r2SCAN meta-GGA predicts that Sn4AuIr2 in R-3m has an atomic volume of 21.2 Å³/atom. r2SCAN meta-GGA predicts that ReErB4 in Pbam has an atomic volume of 10.2 Å³/atom. r2SCAN+U gives Pd2FeF8 in C2/m an atomic volume of 12.8 Å³/atom. r2SCAN+rVV10 predicts that VNa2RbS4 in I-42m has an atomic volume of 26.2 Å³/atom. r2SCAN+U predicts that CoLuKO3 in Cmcm has an atomic volume of 15.7 Å³/atom. r2SCAN meta-GGA gives Ag4Se2F in Cmcm an atomic volume of 19.1 Å³/atom. r2SCAN+rVV10 gives UH2Cl2 in R-3m an atomic volume of 16.1 Å³/atom. r2SCAN+U gives NaPuC2O6 in Pmc21 an atomic volume of 11.6 Å³/atom. r2SCAN+U gives CuHgF4 in I4/mcm an atomic volume of 12.9 Å³/atom. r2SCAN+rVV10 predicts that RbLaUS4 in Imma has an atomic volume of 32.4 Å³/atom. r2SCAN meta-GGA gives Mn2Pt5Sn in Pbam an atomic volume of 15.7 Å³/atom. r2SCAN meta-GGA predicts that RbCsGeO2S in C2/m has an atomic volume of 24.8 Å³/atom. r2SCAN meta-GGA predicts that W2LaNaO8 in I-4 has an atomic volume of 13.9 Å³/atom. r2SCAN+U gives SrMnO3 in C2/c an atomic volume of 12.5 Å³/atom. In the lab, SrMnO3 (P63/mmc) shows a volume of 11.64 Å³/atom (diffraction). r2SCAN meta-GGA gives Ho2RhGe2 in C2/m an atomic volume of 20.2 Å³/atom. r2SCAN meta-GGA predicts that NiAs-type CoSb in P63/mmc has an atomic volume of 16.7 Å³/atom. As measured, it has a volume of 17.03 Å³/atom (diffraction).